Calculated properties

PET-OMat-S (machine-learned potential) predicts that naquite (FeSi) has an E_form of -0.51 eV per atom. Measurements on it find a formation enthalpy of -78.9 kJ/mol, or -0.409 eV/atom (298 K).
DFT-PBE gives a neutral V_Mg center (site 1 of 3) in Zn2CdMg3O6 (P3m1, #156) (36-atom cell) a mean outward relaxation of the nearest neighbours around the defect of 0.284 Å and a largest atomic shift in the host crystal of 0.360 Å.
DFT-HSE06 gives a P_Se center in Janus SnSSe (under +0.75% of biaxial strain in the (0001) plane, 11.1% P) a calculated largest eigenvalue gap in the neighborhood of the Fermi level of 0.719 eV and a calculated highest occupied to lowest unoccupied eigenvalue gap of 0.273 eV. In experiments on SnSSe (alloy, P-3m1), the band gap is 1.59 eV (nanostructure, diffuse reflectance).
DFT-HSE06 gives a film, in (010) orientation, of V2O5 (about 12 Å thick, with S for the outermost O) an ionization potential (IP) of 7.35 eV.
DFT-PBE predicts that NiPtRu2 (P4mm, #99) has a lowest zone-center optical phonon frequency (negative if imaginary) of 104.9 cm^-1.
PBE+D4 predicts that GaInSb2 (Cm, #8) (under +2% of biaxial strain in the (11-20) plane ({110} on the underlying cubic axes)) has a density of electronic states g(E) within roughly 0.4 eV on either side of the Fermi level of 0.055 states/eV per atom.
r²SCAN+rVV10 predicts that a two-dimensional crystal of 1T-GeI2 (1 layer) has a cleaving energy of 0.21 J m⁻².
DFT-PBEsol predicts that CSi3 (11-20) (R3m, #160) (8.3 Å film) has an E_vac − E_F of 4.69 eV.